Computed values

RuCuAl4 in R-3m, rhombohedral, neutral vacancy on the ruthenium sublattice, 24-atom cell, from the pure elements by DFT (PBE) (remark: doubtful: it includes the strain energy of another functional's geometry) → formation energy 1.5 eV
MnB2 in P6/mmm, hexagonal by DFT (r2SCAN) → density of states within about 0.4 eV of the Fermi level 0.140 states/eV per atom, largest spin moment on one atom 3.048 μB [measured: ordered moment = 2.6 μB (for Mn, 77 K)]
ordered Sn0.125Ge0.125Si0.75O2 in Immm, orthorhombic by DFT (PBEsol) → density 4.970 g/cm³, mean distance to the nearest neighbour 1.793 Å, lattice constant a 6.023 Å, lattice constant b 6.138 Å, lattice constant c 11.13 Å, mean distance from Ge to its 6 nearest neighbours 1.890 Å
Ga4N3Cl3 in Cm, monoclinic, sheet, 1 layer by PBE+D3(BJ) (remark: doubtful) → electron affinity 4.6 eV
HfZrSi2O8 in I-4m2, B substituting for Si (site 2 of 2), 1 in 8 by DFT (PBEsol) → lattice constant a 6.586 Å, lattice constant c 5.920 Å, mean distance from the doped site to its 4 nearest neighbours 1.485 Å, change in volume per atom -1.262 %
In3As2Sb in I-4m2, Si substituting for Sb, 1 in 5 by MACE-MPA-0 (machine-learned potential) → substitution energy 0.8 eV
CuO in P42/mmc, (101) surface, 7.7 Å film by SevenNet-0 (machine-learned potential) → surface energy 0.6 J/m²
KLaTi2O6 in Fm-3m, cubic by PBE+U → shear modulus (Hill average) 105.7 GPa, Young's modulus (Hill average) 264.0 GPa, elastic constant C11 318.9 GPa, elastic constant C12 104.0 GPa, elastic constant C44 104.5 GPa, Poisson's ratio (Hill average) 0.249
TiSnS3Se in P3m1, trigonal, neutral vacancy on the sulfur sublattice (site 2 of 3), 24-atom cell by DFT (LDA) (remark: doubtful: the moment doesn't fit the electron count, so bands are partly filled on this k-mesh) → net spin moment of the cell 1.126 μB, largest spin moment on one atom 0.279 μB
(11-20) ordered Sc0.5Al0.5N surface in R-3m, rhombohedral, 9.1 Å film by PET-MAD-S 1.6 (machine-learned potential) → surface energy 2.9 J/m²
SiGe in Iba2, (100) surface, 6.8 Å film, hydrogen-capped by DFT (r2SCAN) → surface energy relative to the bulk and H2 molecules 0.124 J/m²
MgV2O6 in C2/m, (010) surface, 5.2 Å film by DFT (r2SCAN) → mean distance to the nearest neighbour 1.722 Å, distance between the film's outermost nuclei 5.054 Å, shortest distance between two atoms 1.631 Å
(11-20) Na2PtC2 surface in P-3m1, trigonal, 4.5 Å film by DFT (r2SCAN) → ionization potential 2.8 eV
La3AgGeS7 in P63, hexagonal, neutral vacancy on the lanthanum sublattice, 24-atom cell, from the pure elements by SevenNet-0+D3(BJ) (machine-learned potential) → formation energy 8.4 eV
(010) ordered Hf0.5Zr0.5O2 surface in Pc, monoclinic, 15.9 Å film by RPBE → calculated smallest direct gap 3.893 eV
Pd6GeSi2 in P3, trigonal by DFT (PBE) → density of states within about 0.4 eV of the Fermi level 0.232 states/eV per atom
ordered RuCl1.5Br1.5 in Amm2, orthorhombic, sulfur atom occupying a bromine lattice site (site 1 of 2), 8.33% S by DFT (LDA) (remark: doubtful: the average over energy may be far from the value at the Fermi level itself, and can even change the other way) → density of states within about 0.4 eV of the Fermi level 0.677 states/eV per atom
orthorhombic NiGe by MACE-MPA-0 (machine-learned potential) → volume 14 Å³ per atom [measured: volume = 13.40 Å³/atom (diffraction)]
Sn2PtS3Se3 in Cm, monoclinic by r²SCAN+rVV10 → lattice constant a 19.12 Å, lattice constant b 3.703 Å, lattice constant c 5.902 Å
β-ZrNCl, sheet, 2 layers by DFT (LDA) → hole mass (harmonic mean over directions) 1.358 m_e
1T-HfS2 in P-3m1, trigonal, sheet, 3 layers by LAK → electron affinity 5.0 eV
SnSi3O8 in Immm by DFT (r2SCAN) → mean electron effective mass 0.36 electron masses
ordered CaSe0.25S0.75 in Pm-3m, cubic by DFT (r2SCAN) → shear modulus (Hill average) 41.20 GPa, Young's modulus (Hill average) 100.0 GPa, energy of mixing from CaS and CaSe in the Fm-3m structure 12.58 meV/atom, Poisson's ratio (Hill average) 0.214, longitudinal speed of sound in a polycrystal 6.237 km/s, transverse speed of sound in a polycrystal 3.764 km/s
Ti2CrN3 in Immm, orthorhombic by MACE-MPA-0 (machine-learned potential) → volume 9 Å³ per atom